Computed values

r2SCAN+SOC run on ZrHfCN (I4̄m2), V(N)⁰ defect, 32-atom cell, μi = μi(pure element) (remark: doubtful: it includes the strain energy of another functional's geometry) finished: formation energy = 3.90 eV
SOGGA run on La4AgZn2Al (R-3m) finished: density of states within about 0.4 eV of the Fermi level = 0.952 states/eV per atom
DFT (LDA) run on Ga₇P₃AsSb₃ (Cm), V(Ga)⁰ defect (site 1 of 7), 42-atom cell, μi = μi(pure element) (remark: doubtful: it includes the strain energy of another functional's geometry) finished: formation energy = 1.89 eV
DFT-PBEsol run on Ge₃Se₂Te (P2₁/m), As(Te) defect, on 1 of 8 sublattice sites (remark: doubtful) finished: substitution energy = 0.34 eV
HISS+SOC run on PbIn₂F₄ (I4/mmm), two-dimensional crystal, layer count 2 finished: electron affinity = 3.38 eV
HSE06+BSE run on LiOH (Ama2) finished: binding energy of the lowest direct exciton = 1.140 eV, energy of the lowest bright exciton = 5.416 eV, refractive index at 589 nm with excitons = 1.617; vs observed: LiOH (P4/nmm): refractive index 1.46 (at 589 nm)
rev-vdW-DF2 run on β-V2O5 (P21/m) finished: volume = 11.5 Å³/atom; vs observed: V2O5 (Pmmn): volume 12.80 Å³/atom (292 K, diffraction)
DFT-PBEsol run on Ga₂IrSc (Cmcm) (remark: without LO-TO splitting) finished: highest zone-center phonon frequency = 235 cm-1
PET-OMat-S (machine-learned potential) run on VTi₂C (P6₃/mmc), (112̄0)-oriented surface, film thickness 4.4 Å finished: surface energy = 2.11 J/m2
PET-OMat-S (machine-learned potential) run on SnSi3 (Cm) finished: transverse speed of sound in a polycrystal = 3.221 km/s, elastic Debye temperature = 359.4 K
DFT-PBEsol run on Cu₂Au₄Ag₄Mn (Cm) finished: net magnetic moment = 0.38 μB/atom
DFT-HSE06 run on La2ScAlO6 (R3), neutral O interstitial, 30-atom cell finished: calculated widest gap near the Fermi level = 5.541 eV, calculated gap between filled and empty levels = 5.541 eV
DFT-r2SCAN run on Ta5Mo2 (R-3m), (0001) surface, 19.5 Å film finished: mean distance to the nearest neighbour = 2.703 Å, distance between the film's outermost nuclei = 18.20 Å, shortest distance between two atoms = 2.611 Å
DFT-HSE06 run on MgAu4Zn2Al (R-3m), (10-10) surface, 5.2 Å film finished: calculated band gap = 0.00 eV
AM05 run on FeCaO₂ (P4/mmm) (remark: doubtful: it includes the strain energy of another functional's geometry) finished: energy of mixing from CaO and FeO in the Fm-3m structure = 134.5 meV/atom
DFT-r2SCAN run on Zn₃Fe₄ (I4/mmm), (0 0 1)-oriented surface, film thickness 10.0 Å finished: net magnetic moment = 1.43 μB/atom
DD-PBE0+SOC run on ordered Cd₀.₈Zn₀.₂Te (I4̄), Znᵢ⁰ defect, 30 atoms per supercell finished: calculated widest gap near the Fermi level = 1.160 eV, calculated gap between filled and empty levels = 1.160 eV; vs observed: undoped Cd0.8Zn0.2Te (alloy, F-43m): band gap 1.57 eV (300 K, optical transmission cut-on)
DFT-r2SCAN run on GaIr₂YCa (Imm2) finished: lattice constant a = 4.041 Å, lattice constant b = 5.768 Å, lattice constant c = 8.649 Å, density = 9.606 g/cm³, mean distance to the nearest neighbour = 2.717 Å, shortest distance between two atoms = 2.550 Å
r2SCAN+SOC run on AgPt₂Mo (P4/mmm), (1 1 0)-oriented surface, film thickness 7.9 Å finished: surface energy = 2.18 J/m2
DFT-r2SCAN run on Ti₂ZnMnO₆ (R3) finished: lattice constant a = 5.098 Å, lattice constant c = 14.04 Å
DFT-PBEsol run on GaCo₄Y₄ (C2/m), Coᵢ⁰ defect, 27 atoms per supercell finished: largest shift of a host atom = 0.364 Å
DFT-HSE06 run on CdCa₂O₃ (Immm), (0 0 1)-oriented surface, film thickness 20.0 Å finished: mean distance to the nearest neighbour = 2.326 Å, distance between the film's outermost nuclei = 18.23 Å, shortest distance between two atoms = 2.240 Å
optB88-vdW run on PdMgSr (Pnma) finished: calculated band gap = 0.00 eV
DFT (LDA) run on Sc₂Y₂CSb₂ (I4/mmm) finished: density of states within about 0.4 eV of the Fermi level = 0.717 states/eV per atom
DFT-r2SCAN run on GaCu₂Mn (Fm3̄m), (1 1 0)-oriented surface, film thickness 6.2 Å finished: density of states within about 0.2 eV of the Fermi level = 0.351 states/eV per atom, largest spin moment on one atom = 4.070 μB
DFT-HSE06 run on ZnFePO5 (P-1), neutral Fe vacancy (site 1 of 2), 32-atom cell finished: calculated widest gap near the Fermi level = 1.798 eV, calculated gap between filled and empty levels = 1.798 eV, net spin moment of the cell = 4 μB, largest spin moment on one atom = 3.486 μB
DFT-r2SCAN run on Ca3Ag2Ga (P4/mmm) finished: formation energy = -0.35 eV/atom
BEEF-vdW run on GaFe₃, (101̄0)-oriented slab, thickness ~13 Å, Co replacing the outermost Fe atoms finished: net magnetic moment = 1.57 μB/atom
WC run on Ti₂Zr₂CN₃ (R3m), (112̄0)-oriented surface, film thickness 7.8 Å finished: density of states within about 0.2 eV of the Fermi level = 0.392 states/eV per atom
DFT-r2SCAN run on Ni₂LaSbN (Cmcm), (1 0 0)-oriented surface, film thickness 5.6 Å finished: work function = 4.07 eV
DFT-HSE06 run on Zn₆SeTe₅ (Cm), Au(Zn) defect (site 3 of 6), on 1 of 18 sublattice sites (remark: doubtful: it includes the strain energy of another functional's geometry) finished: substitution energy = 2.07 eV
HISS run on Ni₄Pd, (110)-oriented slab, around 9 Å thick, {100} surface in the parent cubic setting, substitutional Pt on the outermost Pd sites (remark: doubtful: the run may have ended in a false, metastable or unconverged electronic or spin state) finished: net magnetic moment = 0.76 μB/atom